DFT results

1. RbFeSi3O8 (C2): PBE+U ΔEf -2.87 eV per atom
2. HfGa8 (I4/mmm): DFT (PBE) ΔEf -0.05 eV per atom
3. HfTiC2 (Cmmm): optB86b-vdW ΔEf -0.12 eV per atom
4. Na6CTe (P-6m2): DFT-LDA ΔEf 0.16 eV per atom
5. In5P4As (Cm): r2SCAN meta-GGA ΔEf -0.37 eV per atom
6. C-type Lu2O3: r2SCAN meta-GGA (remark: doubtful: it includes the strain energy of another functional's geometry) ΔEf -3.89 eV per atom; vs lab value: formation enthalpy -1878.2 kJ/mol (298.15 K)
7. Pb3Ge5 (P3m1): SevenNet-l3i5 (machine-learned potential) (remark: doubtful: it relaxed to a cell whose proportions differ from the given one's by over 8%) ΔEf 0.14 eV per atom
8. InSc3O6 (R3): DFT (PBEsol) ΔEf -3.12 eV per atom
9. YAlN2 (I4_1/amd): DFT (PBE) ΔEf -1.20 eV per atom
10. In3GaTe2Se2 (P3m1): revPBE+D3(BJ) (remark: doubtful: it includes the strain energy of another functional's geometry) ΔEf -0.34 eV per atom
11. Y2ReO5 (P4/n): DFT (PBE) (remark: doubtful: it includes the strain energy of another functional's geometry) ΔEf -2.84 eV per atom
12. zircon-type LuPO4 (I41/amd): DFT (PBEsol) ΔEf -3.19 eV per atom; vs lab value: formation enthalpy -3.378 eV/atom (powder, 298.15 K, oxide-melt solution calorimetry)
13. Pt10AuAlP2 (Pmmm): DFT (PBE) ΔEf -0.39 eV per atom
14. SnSi2CGe2 (P3m1): optB88-vdW (remark: doubtful: it includes the strain energy of another functional's geometry) ΔEf 0.37 eV per atom
15. Cu3Au-type HfRh3: DFT-LDA ΔEf -0.77 eV per atom
16. YFe5 (P6/mmm): rev-vdW-DF2 (remark: doubtful: it includes the strain energy of another functional's geometry) ΔEf -0.07 eV per atom